Simulation summary

Compound	Space group	System	measured	Theory	Remark	Result
Ta3Ni	Pm-3n	Fe substituting for Ni, 1 in 8	-	HSE06	-	density of states within about 0.4 eV of the Fermi energy 0.643 states/eV per atom
LiZnPO4	I-4	(100) surface plane, t_film = 9.5 Å	-	vdW-DF3-opt1	doubtful: it includes the strain energy of another functional's geometry	surface energy 0.77 J m⁻²
IrSi	P2_1/c	(010) surface plane, t_film = 20.5 Å	IrSi (Pnma): work function 5.08 eV (photoemission in UHV)	r2SCAN	-	WF 4.73 eV
HfNi3Ge2	P6_3/mmc	neutral v_Hf defect, supercell of 36 atoms	-	r²SCAN+rVV10	-	density of states within about 0.4 eV of the Fermi energy 0.570 states/eV per atom